(010) o-hafnia surface (Pca2_1), slab thickness = 10.0 Å; HSE06@PBE; calculated minimum direct energy gap: 5.424 eV; vs experimental value: bulk HfO2 (monoclinic, P21/c): smallest direct gap 5.61 eV (powder, 300 K, diffuse reflectance)
(11-20) rhombohedral B2AsSb surface (R3m), slab thickness = 8.9 Å; DFT-HSE06; calculated minimum direct energy gap: 1.281 eV
(11-20) rhombohedral ordered PbS0.5Se0.5 surface (R-3m), slab thickness = 8.5 Å; DFT-PBEsol; E_vac − E_CBM: 3.52 eV
monoclinic ordered AlAs0.75P0.25 (Cm); DFT-PBEsol (remark: doubtful); conduction-band effective mass: 0.42 mₑ
(11-20) trigonal MoSi3C4 surface (P3m1), slab thickness = 4.7 Å; WC (remark: doubtful: it includes the strain energy of another functional's geometry); surface energy per unit area: 2.60 J/m²
YAl3F12 (Im-3m); SevenNet-l3i5 (machine-learned potential); Voigt–Reuss–Hill shear modulus: 46.52 GPa; isotropic Young's modulus in the Voigt–Reuss–Hill (VRH) scheme: 121.4 GPa; Γ-point frequency of the computational cell's topmost phonon branch: 774.2 cm-1; ΔH_mix relative to YF3 (Pm-3m) and AlF3 (Pm-3m): 61.36 meV/atom; VRH Poisson's ratio: 0.305; longitudinal sound velocity v_l (polycrystalline): 7.572 km/s
1T-hafnium disulfide; rev-vdW-DF2; calculated widest band gap in the vicinity of the Fermi level: 0.817 eV; calculated energy of the lowest unoccupied state relative to the highest occupied state: 0.817 eV; vs experimental value: band gap 2.02 eV (300 K, transmittance and thermoreflectance)
monoclinic ordered Ga0.5Al0.5N (Cm), substitutional Cd impurity at the Al site (site 2 of 3), 1 out of 9; DFT-PBE (remark: doubtful: it includes the strain energy of another functional's geometry); ΔE_sub: 5.78 eV
(11-20) rhombohedral ordered AlAs0.5Sb0.5 surface (R3m), slab thickness = 10.6 Å; DFT-PBE; ionization energy: 4.98 eV
AlAsN2O (Cc), (010) surface, 11.6 Å film; SevenNet-0 (machine-learned potential); surface energy per unit area: 1.44 J/m²
tetragonal ordered Ga0.8Al0.2N (I-4), substitutional C impurity at the N site (next to 4 Ga), 1 out of 15; DFT-PBEsol; unit-cell edge length a: 7.099 Å; cell length c: 4.480 Å; avg. dopant–NN distance (4 neighbors): 1.957 Å; change in average atomic volume: 0.811 %
monoclinic HfVSe4 (P2/m), atomically thin sheet, thickness of 2 layers; DFT-PBE; electron work function: 5.37 eV
orthorhombic ordered MgZnSi0.5Ge0.5O4 (Imm2); rigid-ion Morse (force field); mean atomic volume: 9.9 Å³ per atom
(100) tetragonal VNbO4 surface (I-4m2), slab thickness = 5.8 Å; LDA+U; calculated band gap E_g: 0.00 eV
delta-Pd2Al3 (P-3m1), neutral Al on the Pd site, in the palladium-rich limit, using a cell of 30 atoms; MACE-MPA-0 (machine-learned potential); defect formation enthalpy ΔH_f: 3.31 eV
TiTaNbC3 (I4mm), neutral C vacancy (next to 1 Nb, 1 Ta and 4 Ti), 30-atom cell, from the pure elements; DFT-r2SCAN; defect formation enthalpy ΔH_f: 0.93 eV
(001) rock-salt aluminum arsenide surface, slab thickness = 13.3 Å; PBE+D3(BJ) (remark: doubtful: it includes the strain energy of another functional's geometry); surface energy per unit area: 0.75 J/m²
monoclinic Hf6ZrN7 (C2/m); DFT-PBEsol (remark: doubtful: it includes the strain energy of another functional's geometry); formation energy from the elements: -1.96 eV/atom
cubic indium (In) (Im-3m), Cd at a substitutional site, 1 out of 32; PET-MAD-S 1.6 (machine-learned potential); ΔE_sub: 0.13 eV
Ba2SnTiO6 (P4mm); DFT-PBE; mean atomic volume: 14.1 Å³ per atom
tetragonal cesium bromide (CsBr) (I4/mmm), substitutional Se impurity at the Br site, (001)-oriented, in-plane biaxial strain of -1.5%, 1 of 16 sites doped; DFT-PBE; net spin magnetic moment per cell: 1 μ_B
(010) orthorhombic PtNiSi2 surface (Pmn2_1), slab thickness = 10.8 Å; DFT-PBE; D(E) averaged from about 0.2 eV below to about 0.2 eV above E_F: 0.339 states/eV per atom
titanium monoselenide (TiSe), film with its surfaces parallel to the (100) planes, ~10 Å thick, outermost Se replaced by B; DFT-PBE; electron work function: 4.97 eV
(001) tetragonal ordered Ge0.5Si0.5O2 surface (P-42_1m), slab thickness = 16.7 Å; CHGNet 0.3.0+D3(BJ) (machine-learned potential); surface energy per unit area: 2.14 J/m²
cubic IrSi2 (Fm-3m); DFT-PBEsol; D(E) averaged from about 0.2 eV below to about 0.2 eV above E_F: 0.344 states/eV per atom; mean Fermi velocity ⟨v_F⟩: 8.159 10⁵ m/s
monoclinic ZrSnS2Se2 (Pm), atomically thin sheet, 1-layer slab; PBE+D3(BJ); cleaving energy: 0.36 J/m²
(100) D022 tantalum trialuminide surface, slab thickness = 7.7 Å; RPBE; electron work function: 4.29 eV; vs experimental value: TaAl3 (phase not stated): work function 3 eV (1500 K, approximate)
HgTe (P3221); HSE06@PBE; calculated band gap E_g: 1.20 eV; vs experimental value: HgTe (F-43m): band gap 0 eV (a semimetal, at an unstated temperature)
rhombohedral ordered Cd0.5Zn0.5S0.5Se0.5 (R3m); DFT-r2SCAN; unit-cell edge length a: 4.044 Å; cell length c: 40.59 Å; D_calc: 5.006 g cm⁻³; ⟨d_NN⟩: 2.460 Å; minimum distance between any two atoms: 2.330 Å
tetragonal Cu2GaBSe4 (I-4), neutral Se self-interstitial, 32-atom supercell, elemental reference states; MACE-MPA-0 (machine-learned potential); defect formation enthalpy ΔH_f: 2.24 eV
tetragonal ordered ZnSe0.5S0.5 (P-4m2); DFT-r2SCAN; C44: 44.99 GPa; VRH Poisson's ratio: 0.302; longitudinal sound velocity v_l (polycrystalline): 4.919 km/s; isotropic aggregate V_S: 2.621 km/s; elastic Debye temperature θ_D: 315.5 K
Mg3ZnO4 (R-3m), (11-20) surface, 4.5 Å film; DFT-PBEsol; ionization energy: 4.34 eV